[r²SCAN] Mg6CuSb in Amm2, Cd incorporated on the Mg sublattice (Cd_Mg) (next to 2 Cu and 10 Mg), 8.33% Cd: lattice parameter a = 4.955 angstrom, b-axis length = 6.123 angstrom, c lattice constant = 11.04 angstrom, avg. dopant–NN distance (12 neighbors) = 3.086 angstrom, relative change in mean atomic volume = -1.590 %
[r²SCAN] Th2Co17 in R-3m, neutral Co vacancy (site 3 of 4), 38-atom cell: density of states within about 0.4 eV of the Fermi energy = 0.966 states/eV per atom, spin polarization near the Fermi level = -67.22 %, total magnetization of the cell = 52.06 Bohr magnetons, max. atomic spin moment m_s = 1.945 Bohr magnetons
[r²SCAN] Ga4ScAlN6 in Cm, C incorporated on the N sublattice (C_N) (site 2 of 6), 1 in 18: calculated width of the largest electronic gap close to E_F = 1.332 eV, calculated energy gap between occupied and unoccupied states = 1.287 eV
[PW91] eta-AuSn4 in Ccce, (001) facet, 6.6 Å film: WF = 4.0 eV
[PBE+D3(BJ)] SnGeO4 in Pmn21: calculated E_g (direct) = 0.668 eV
[GGA-PBE] TaGa2Al in I-4m2: density of states within about 0.2 eV of the Fermi energy = 0.152 states/eV per atom, average band velocity magnitude at E_F = 3.854 10⁵ m/s
[GGA-PBEsol] rock-salt CdS in Fm-3m: volume per atom = 20 Å^3/atom [measured: CdS (F-43m): volume 24.81 Å³/atom (diffraction)]
[r²SCAN] WC-type niobium(III) nitride in P-6m2, (11-20) facet, 4.4 Å film (remark: doubtful: it includes the strain energy of another functional's geometry): surface energy per unit area = 3.2 J/m²
[GGA-PBEsol] SnGeS4, sheet: lattice parameter a = 3.518 angstrom, b-axis length = 6.110 angstrom, thickness excluding van der Waals radii = 2.901 angstrom
[HSE06@PBE] Si3N4 (trisilicon tetranitride), (0001) film, about 7 Å thick, with P for the outermost N: E_vac − E_CBM = 3.9 eV
[r²SCAN] RuSeTe in Pmn21, (100) facet, 7.9 Å film: valence band maximum below the vacuum level = 5.0 eV
[PBE0@PBE] CsCaBr3 (cesium calcium tribromide) in P63/mmc, (10-10) facet, 13.4 Å film: calculated E_g (direct) = 6.577 eV
[GGA-PBEsol] Cd2Zn2S3Te in P3m1, (11-20) facet, 8.1 Å film: valence band maximum below the vacuum level = 5.4 eV
[GGA-PBE] Cd3ZnO4 in C2/m, (010) facet, 4.9 Å film: WF = 4.7 eV
[GGA-PBE] Ca2GaSn in Amm2, neutral Ga monovacancy (V_Ga), 28-atom cell: density of states within about 0.4 eV of the Fermi energy = 0.435 states/eV per atom
[r²SCAN] Hf2CN in R-3m, neutral C monovacancy (V_C), 28-atom cell: average outward relaxation of the first-neighbor shell around the defect = 0.085 angstrom, maximum atomic displacement in the host lattice = 0.087 angstrom